Calculated properties

According to r²SCAN+SOC, a (11-20)-oriented surface of Cu2Th (P6/mmm) (10.8 Å slab) has a workfunction of 3.71 eV. At the LDA level, tetragonal Al3Zr shows an electronic density of states near the Fermi level (within about 0.4 eV) of 0.269 states/eV per atom. At the PBEsol level, Na3As-type Rb3Sb shows a formation energy per atom of -0.37 eV/atom. At the PBE level, a (11-20)-oriented surface of Ag2BaS2 (P-3m1) (8.8 Å slab) shows an ionization potential of 4.08 eV. At the PBE level, a (001)-oriented surface of NiPdSi2 (P21) (9.3 Å slab) shows an electronic density of states near the Fermi level (within about 0.2 eV) of 0.337 states/eV per atom. At the MACE-MPA-0 (machine-learned potential) level, a (100)-oriented surface of InNa3 (I4/mmm) (4.8 Å slab) shows a surface energy σ of 0.21 J m-2. According to HSE06@PBE, the (100) surface of LiAlBr4 (Cmmm) (16.8 Å film) has a calculated band gap of 1.99 eV. At the PBEsol level, MoRu (P-6m2) shows an atomic volume of 14.3 Å3/atom. At the r²SCAN+D3(BJ) level, a (11-20)-oriented surface of CFO3RbSr (P-6m2) (7.9 Å slab) shows a surface energy σ of 0.61 J m-2. At the PBEsol level, a (110)-oriented surface of CaCl2 (Fm-3m) (9.4 Å slab) shows a surface energy σ of 0.27 J m-2. At the LDA level, neutral V(Se) in Mg3S5SeZn3 (P3m1) (48 atoms per supercell) shows a calculated maximum gap around the Fermi energy of 1.598 eV and a calculated HOMO-LUMO energy gap ΔEHL of 1.598 eV. At the PBEsol level, a sheet of BP (P63/mmc) (1-layer) shows a calculated smallest valence-to-conduction band gap at the same k-point of 0.861 eV. When BP (F-43m) is measured, the smallest direct gap is 4.25 eV (film, photo- and electroreflectance). According to PBEsol, a (001)-oriented surface of C3Ta2Ti (Immm) (18.8 Å slab) has a workfunction of 3.83 eV. At the r²SCAN+SOC level, Cl5Cs2FPt (I4mm) (remark: doubtful) shows a direction-averaged hole mass mh (harmonic mean) of 4.711 mₑ. At the SevenNet-0 (machine-learned potential) level, Ba2BiSbSr2 (Imm2) shows a formation energy per atom of -0.87 eV/atom. According to LDA, Cl(S) in GeLi2S4Sr (I-42m) (doped with 25% chlorine and biaxially strained by +0.8% in the (001) plane) (remark: doubtful: the moment doesn't fit the electron count, so bands are partly filled on this k-mesh) has a calculated maximum gap around the Fermi energy of 1.022 eV and a calculated HOMO-LUMO energy gap ΔEHL of 0.000 eV. As measured, undoped GeLi2S4Sr (I-42m) has an optical gap of 3.75 eV (at an unstated temperature, from the absorption edge). At the PET-OMat-S (machine-learned potential) level, a (010)-oriented surface of HfN3NbTi (Imm2) (4.4 Å slab) shows a surface energy σ of 1.16 J m-2. According to PBEsol, neutral V(Si) in Ge2N4Si (I-42d) (relative to the pure elements, supercell of 28 atoms) has a formation energy of 10.76 eV. According to HSE06@PBE, a (111)-oriented surface of alpha-Li2O (15.9 Å slab) has a calculated smallest valence-to-conduction band gap at the same k-point of 4.328 eV. At the r2SCAN level, a (110)-oriented surface of Cu2NbTi (P4mm) (6.6 Å slab) shows a surface energy σ of 2.10 J m-2. According to RPBE+U, Co3Sn2S2 (R-3m) (remark: doubtful: the moment doesn't fit the electron count, so bands are partly filled on this k-mesh) has a maximum spin magnetic moment on a single atom of 1.320 μ_B. Experimentally, Co3Sn2S2 (R-3m) has an ordered moment of 0.33 μB (rhombohedral shandite, single crystal, for Co, 10 K, SQUID hysteresis loop). At the PBEsol level, neutral Ge(Sn) in Ge3Sn (P-4m2) (32-atom supercell, Sn-rich conditions) (remark: doubtful: it includes the strain energy of another functional's geometry) shows a formation energy of -0.04 eV. At the PBE level, a (001)-oriented surface of rock-salt LaSe (Fm-3m) (12.2 Å slab) shows a surface energy σ of 0.49 J m-2. According to HSE06@PBE, a sheet of GaInSSe (R3m) (1-layer) has an electron affinity of 4.20 eV. According to PBE, NbW3C4 (Imm2) has an atomic volume of 10.8 Å3/atom. At the HSE06@PBE level, a sheet of S5Se3Sn4 (Cm) (1-layer) shows a calculated band gap of 1.67 eV. As measured, bulk SnS1.25Se0.75 (alloy, P-3m1) has an optical gap of 1.71 eV (300 K, piezoreflectance). At the PBEsol level, Pb(Sn) (site 1 of 3) in Au2CuSn3 (P-3m1) (1 in every 18 substituted) shows a lattice parameter a of 4.274 Å, a length of lattice vector c of 16.05 Å, an average bond length at the dopant site (6 nearest neighbors) of 2.856 Å and a relative change in mean atomic volume of 0.553 %. According to PBEsol, a (100)-oriented surface of GeO4Si (Cmmm) (9.2 Å slab) (remark: doubtful: it includes the strain energy of another functional's geometry) has a surface energy σ of 1.38 J m-2. At the HSE06 level, a sheet of AlBN2 shows an electron affinity of 1.67 eV. At the rev-vdW-DF2 level, a sheet of OSn (Pmn21) (number of layers: 2) shows a mean nearest-neighbor separation of 2.147 Å, a distance between the outermost atomic planes of 8.595 Å and a mean interlayer spacing ⟨d⟩ of 5.905 Å. At the MACE-MPA-0+D3(BJ) (machine-learned potential) level, neutral S(Bi) in Bi2O2S (I4/mmm) (relative to the pure elements, supercell of 25 atoms) shows a formation energy of 2.28 eV. At the PBEsol level, neutral V(Ti) in Si4TaTi (F222) (36 atoms per supercell) shows an electronic density of states near the Fermi level (within about 0.4 eV) of 0.307 states/eV per atom.